According to PBEsol, LuY2Cu in P4/mmm has a heat of formation of -0.06 eV/atom.
According to HSE06+D3(BJ), VMgBr4 in P2/m, no. 10 has a volume per atom of 24.9 Å3/atom.
At the r2SCAN level, CrRh2 in P63/mmc (+2% biaxial strain in the (11-20) plane) shows a near-Fermi-level density of states (DOS, window half-width ≈ 0.2 eV) of 0.776 states/eV per atom, an E_strain of 17.23 meV/atom and an avg. in-plane stress (+ = tension) of 10.16 GPa.
At the PBEsol level, Cu3Nb in P4/nmm, no. 129 (constrained to the NbAu3 lattice) (remark: without LO-TO splitting) shows a highest optical phonon frequency at Γ of 167 1/cm.
At the r2SCAN level, CuCsC2 in P4/mmm, no. 123 shows a calculated minimum direct energy gap of 1.798 eV.
According to PBEsol+D3(BJ), Ga2Al3CuO8 in Imm2, no. 44 has a mixing enthalpy with respect to F-43m CuGa5O8 and F-43m CuAl5O8 of 27.12 meV/atom.
According to LDA, TiGe3 in I4/mmm, no. 139 (remark: without LO-TO splitting) has a highest optical phonon frequency at Γ of 221 1/cm.
According to SevenNet-0 (machine-learned potential), ordered Hf0.5Ti0.5N in P-3m1, no. 164 has a lowest zone-center optical phonon frequency (negative if imaginary) of 88.94 1/cm.
According to r2SCAN, strontium selenide in R3m, no. 160 has a volume per atom of 31.2 Å3/atom. Measurements on SrSe (Fm-3m) find a volume of 30.23 Å³/atom (diffraction).
At the GLLB-SC level, Sr2CN2I2 in C2/m, no. 12 (constrained to the Ba2CN2I2 lattice) shows a calculated band gap of 6.16 eV.
At the optB88-vdW level, platinum disulfide in C2/m, no. 12 shows a calculated band gap of 0.58 eV. In the lab, PtS2 (P-3m1) shows a band gap of 0.95 eV.
At the MACE-MPA-0 (machine-learned potential) level, NbTaSr2O7 in Cm, no. 8 shows a heat of formation of -3.09 eV/atom.
According to MACE-MPA-0 (machine-learned potential), Li2SrSiTe4 in I-42m, no. 121 (+0.8% (001) biaxial strain) has an E_strain of 0.519 meV/atom and an avg. in-plane stress (+ = tension) of 0.341 GPa.
According to PBEsol, MgBa in Cmcm, no. 63 has a near-Fermi-level density of states (DOS, window half-width ≈ 0.2 eV) of 1.045 states/eV per atom, an average Fermi velocity of 2.833 10⁵ m/s, an intraband plasma frequency ωp (isotropic average) of 2.266 eV and a direction-averaged ρλ of 32.52 10⁻¹⁶ Ω m².
At the r2SCAN level, GaRe3 in Fm-3m, no. 225 (constrained to the Mn3Ga lattice) shows a near-Fermi-level density of states (DOS, window half-width ≈ 0.2 eV) of 0.840 states/eV per atom.
At the HSE06 level, Co2SbAsS2 in P21, no. 4 (ε = +3% along [001], all other strain components zero) shows a lowest zone-center optical phonon frequency (negative if imaginary) of 129.7 1/cm.
At the GAM level, ordered Cd0.4Hg0.2Zn0.4S in R3m, no. 160 shows a volume per atom of 24.7 Å3/atom.
According to HISS+SOC, magnesium tantalate in C2/m, no. 12 (remark: doubtful) has a directionally averaged hole effective mass (harmonic mean) of 2.151 m0.
According to PBEsol, ZrNb2N3 in P4/nmm has a volume per atom of 10.9 Å3/atom.
At the PBEsol level, Al4Rh2Pt in Cmmm, no. 65 shows a heat of formation of -0.95 eV/atom.
According to SevenNet-0 (machine-learned potential), LaCsS2O8 in P-3m1, no. 164 has a heat of formation of -2.15 eV/atom.
According to r2SCAN, ordered In0.5Al0.25Ga0.25S in I-42m, no. 121 (remark: without LO-TO splitting) has a highest optical phonon frequency at Γ of 458 1/cm.
According to HSE06, hexagonal molybdenum disilicide (+2.4% (10-10) biaxial strain, out-of-plane dimension fixed) has a calculated minimum direct energy gap of 1.101 eV, an E_strain of 26.59 meV/atom and an avg. in-plane stress (+ = tension) of 12.71 GPa.
According to TM, Rh2Mg2P in P4/mbm, no. 127 has a heat of formation of -0.55 eV/atom.